Computed values

## SbAs in C2/m, No. 12
r2SCAN+rVV10 results
V/N: 27.4 Å^3/atom
lab value: SbAs (R-3m): volume 25.35 Å³/atom (diffraction)

## Sn5Ge4 in R-3m, No. 166
r2SCAN results
heat of formation: 0.04 eV per atom

## Tl2RaGeTe4 in P-421c
r2SCAN results
heat of formation: -0.70 eV per atom

## ScCo4Al8 in I4/mmm, No. 139, double counting: fixed, bands: r2scan, kelvin: 600
r2SCAN+DMFT at 600 K with a fixed double counting, paramagnetic results
gap in the paramagnetic DMFT spectral function: 0.0 eV
m*/m_band (DMFT): 1.26
DMFT-calculated electronic heat capacity coefficient per f.u.: 22.2 mJ/(mol K²)
maximum persistent local magnetic moment along one axis in the paramagnetic state (DMFT): 0.16 Bohr magnetons
largest DMFT instantaneous local moment m_inst along the spin quantisation axis: 1.32 Bohr magnetons

## Ag3CuTeS in I213, No. 199, (100) slab
r2SCAN+rVV10 results
remark: perhaps lowered by a distortion
surface energy γ: 0.50 J/m²

## Zn4TiO5 in Cmc21, No. 36
r2SCAN+U results
V/N: 11.5 Å^3/atom

## CsKTe in P63, No. 173
SCAN results
net magnetization: 0.00 μB/atom

## SrMgF4 in Cmc21, No. 36
r2SCAN results
net magnetization: 0.00 μB/atom

## HfFeP in P-62m, No. 189, (11-21) slab
r2SCAN results
surface energy γ: 1.81 J/m²

## Ta2Fe3Cu in P63/mmc
r2SCAN results
V/N: 13.3 Å^3/atom

## YPSe3 in Pnma, No. 62
r2SCAN+rVV10 results
heat of formation: -1.03 eV per atom

## GeMoO5 in C2/m, No. 12
r2SCAN+rVV10 results
density: 5.18 g/cm³
energy relative to competing phases: 117 meV/atom
cohesive energy: 5.37 eV per atom

## InAlTe3 in Cc, No. 9
r2SCAN+rVV10 results
shear elastic modulus: 15 GPa
elastic modulus: 38 GPa

## Mo6Co5Si7 in Ama2
r2SCAN results
density: 8.13 g/cm³
energy relative to competing phases: 26 meV/atom
cohesive energy: 5.41 eV per atom
total DOS at the Fermi energy: 0.44 per eV per atom

## ScAu2Zn in Fm-3m, (110) surface
r2SCAN results
work function: 4.09 eV

## Ti2Mn3Al in P63/mmc, No. 194, (11-22) slab, spin-paired calculation
PBEsol results
surface energy γ: 2.81 J/m²

## Ra2PtO2 in I4/mmm, No. 139
HSE06 results
calculated bandgap: 1.87 eV

## MnAl2Te4 in P-3m1, No. 164
r2SCAN+rVV10 results
stabilisation energy of the lowest-energy order found (collinear or non-collinear) with respect to the candidate's own magnetic order: 1.5 meV per magnetic atom
stabilisation energy of non-collinear magnetic order at fixed crystal structure: 0.0 meV per magnetic atom
E(lowest collinear) − E(noncollinear): 0.0 meV per magnetic atom
E(lowest coplanar or collinear) − E(noncoplanar): 0.0 meV per magnetic atom
energy gain of the most stable spin configuration, collinear or otherwise, over ferromagnetic alignment: 18 meV per magnetic atom
magnetisation with non-collinear order allowed: 0.00 T

## orthorhombic CoSe2 in Pnnm
r2SCAN results
site magnetic moment (max.): 1.12 Bohr magnetons
magnetization: 0.22 T
absolute value of the spin polarization at EF: 100 %
FM stabilisation energy against the most favourable competing order: 68 meV per magnetic atom

## PdZrO3 in P21, No. 4
r2SCAN results
heat of formation: -2.41 eV per atom

## YIn(BO3)2 in R-3
r2SCAN results
heat of formation: -2.82 eV per atom

## NaNi2In3O7 in R-3m, No. 166
r2SCAN+U results
net magnetization: 0.00 μB/atom

## SbO(AsO4) in C2/c
r2SCAN results
V/N: 13.4 Å^3/atom
lab value: SbO(AsO4) (P212121): volume 14.04 Å³/atom (diffraction)

## MnF3 in P212121
r2SCAN+U results
heat of formation: -2.70 eV per atom
lab value: MnF3 (C2/c): formation enthalpy -1071.1 kJ/mol (298 K)